{"compound": "KRbTe₂", "space_group": "P6̄m2", "method": "r2SCAN", "E_f [eV atom⁻¹]": -1.0}
{"compound": "BiI3-type arsenous iodide", "method": "r2SCAN+D4", "calculated direct band gap [eV]": 2.46}
{"compound": "ScCu₂O₄", "space_group": "I4₁/a", "method": "r2SCAN", "largest site-resolved magnetic moment [μB]": 0.57}
{"compound": "Ga₃Ir₄Ru₂V₃", "space_group": "Imm2", "method": "r2SCAN", "largest site-resolved magnetic moment [μB]": 1.63, "magnetization [T]": 0.00, "abs((N_↑ − N_↓)/(N_↑ + N_↓)) at E_F [%]": 0.0, "ferromagnetic stabilization energy relative to the lowest competing magnetic order [meV per magnetic atom]": -13}
{"compound": "cobalt(II) metavanadate (CoV₂O₆)", "space_group": "I4/mmm", "method": "r2SCAN", "volume [A^3/atom]": 27, "measured": "CoV2O6 (C2): volume 11.12 Å³/atom (diffraction)"}
{"compound": "CuPS", "space_group": "Imm2", "method": "r2SCAN", "bulk modulus B_0 [GPa]": 90}
{"compound": "Re₂YSi₂C", "space_group": "P4/mmm", "method": "r2SCAN", "crystal density [g/cm3]": 9.82, "E_coh per atom [eV atom⁻¹]": 6.42, "density of states at the Fermi level [per eV per atom]": 0.56}
{"compound": "MnAgTe₂", "space_group": "I4̄2d", "method": "PBE", "magnetic moment [μB/atom]": 1.0}